## ScInN2 (Fd-3m)
PBEsol results
formation energy: -0.91 eV per atom

## MgNaP (P6_3mc)
PBEsol results
formation energy: -0.44 eV per atom

## FeMnCoNi (Pmmm)
PBE results
formation energy: -0.01 eV per atom

## Nb2TaN3 (P-6m2)
PET-OMat-S (machine-learned potential) results
formation energy: -1.16 eV per atom

## AlGa3PSb3 (Cm)
r²SCAN results
remark: doubtful: it includes the strain energy of another functional's geometry
formation energy: -0.27 eV per atom

## NiO2Zn (P1)
r2SCAN+rVV10 results
remark: doubtful: it includes the strain energy of another functional's geometry
formation energy: -1.27 eV per atom

## Co3GeNiSi3 (Pm)
PBE results
remark: doubtful: it includes the strain energy of another functional's geometry
formation energy: -0.43 eV per atom

## La2RhCuSb4 (P-4m2)
PBE results
remark: doubtful: it includes the strain energy of another functional's geometry
formation energy: -0.74 eV per atom

## Al5Co2Pt3 (Cmmm)
rev-vdW-DF2 results
remark: doubtful: it includes the strain energy of another functional's geometry
formation energy: -0.77 eV per atom

## ordered Ti0.5Hf0.5O2 (Pmma)
PBE results
formation energy: -3.18 eV per atom
experimental value: HfTiO4 (orthorhombic alpha-PbO2 type, disordered, Pbcn): formation enthalpy -2034 kJ/mol (powder, 298 K, oxide-melt solution calorimetry with tabulated oxide enthalpies)

## Al5CuPt (Cm)
SevenNet-l3i5 (machine-learned potential) results
formation energy: -0.40 eV per atom

## Ba6BiNa2O12Sb (R-3)
SevenNet-l3i5 (machine-learned potential) results
formation energy: -2.18 eV per atom